Computed values

crystal & symmetry & system & functional & remark & result & expt. \\
\hline
BaSiP$_2$ & I-42d, tetragonal & - & r²SCAN & - & average volume per atom 24.7 Å³ per atom & - \\
chalcopyrite GaCuTe$_2$ & - & temperature: 300 & Boltzmann equation in the hybrid HSE06 & - & mean phonon thermal conductivity at 300 K from Boltzmann transport with the HSE06 hybrid functional 9.93 W/mK; lowest directional lattice thermal conductivity at 300 K from the Boltzmann transport equation with HSE06 9.77 W/mK; κ$_{ph}$ anisotropy ratio (max/min, 300 K, HSE06-BTE) 1.05; mean relative phonon linewidth at 300 K (BTE, HSE06) 1.06 %; wave-like tunneling fraction of κ$_L$ at 300 K from the Boltzmann transport equation with HSE06 1.24 % & thermal conductivity 8 W/(m K) (polycrystal, 295 K, laser flash with Dulong-Petit heat capacity) \\
Cd5OS4 & I-4m2 & - & r²SCAN & - & highest principal lattice thermal conductivity (LTC) at 300 K from an r2SCAN phonon BTE calculation 6.94 W/mK & - \\
rhombohedral Bi$_2$Te$_3$ & R-3m, rhombohedral & (0001) slab & r²SCAN+D4 & - & ionization potential (IP) 5.65 eV & Bi2Te3 (R-3m): ionisation energy 5.3 eV (photoemission threshold) \\
cubic ScB$_{12}$ & - & - & r²SCAN & - & calculated density 2.87 g/cm3; E$_{compound}$ − E$_{competing}$ phases -21 meV/atom; E$_{coh}$ per atom 6.23 eV/atom; N(E$_F$) 0.08 per eV per atom & density 2.836 g/cm³ (cubic, X-ray density) \\
Sr$_2$TeI$_2$ & R-3m, rhombohedral & - & HSE06+D3 & - & average volume per atom 39.7 Å³ per atom & - \\
V5O12 & P21/c & - & derived from Berry phases for the Born charges (r²SCAN+U) & - & largest principal Born effective charge of V 10.38 e & - \\
NiAs-type ScTe & P63/mmc & wavelength: 555, thickness: 200 & GGA-PBEsol & - & plasma energy (minimum over polarisation directions) 2.94 eV; median-to-maximum ratio of the plasma frequencies along the three principal axes 0.79; R at 555 nm 29 %; LSPR quality factor −ε′/ε″ (λ = 555 nm) 0.00; L* 61.1; a* 5 & - \\
Y$_4$Si$_3$ & I-43d, cubic & - & r²SCAN & - & computed E$_g$ 0.00 eV & - \\
CdSe & P3$_2$21, trigonal & - & vdW-DF-cx & - & calculated density 6.62 g/cm3; E$_{compound}$ − E$_{competing}$ phases 44 meV/atom & CdSe (P63mc): density 5.66 g/cm³ \\
GaSr$_2$N & Pnma, orthorhombic & - & r²SCAN & - & average volume per atom 24.5 Å³ per atom & - \\
double perovskite In$_2$MnNiO$_6$ & - & - & r²SCAN+U & without LO-TO splitting & highest Γ-point phonon frequency 643 cm-1 & - \\
SnMgGd & I4/mmm, tetragonal & - & r²SCAN, with independent particles & - & thin-film extinction coefficient (k) at λ = 365 nm 2.43; n$_{film}$(365 nm) 2.76 & - \\
CrAlO$_3$ & R-3, rhombohedral & - & r²SCAN+U & - & shear modulus μ 141 GPa; elastic modulus (E) 355 GPa & - \\
BaTiSe3 & P63/mmc & - & r²SCAN+rVV10 & - & average volume per atom 25.7 Å³ per atom & - \\
NaCo2(SeO4)2(OH)·H2O & Cm & - & r²SCAN+U, with HSE06's ε∞ & - & highest zone-centre phonon wavenumber with the longitudinal-optical (LO) correction 3597 cm-1 & - \\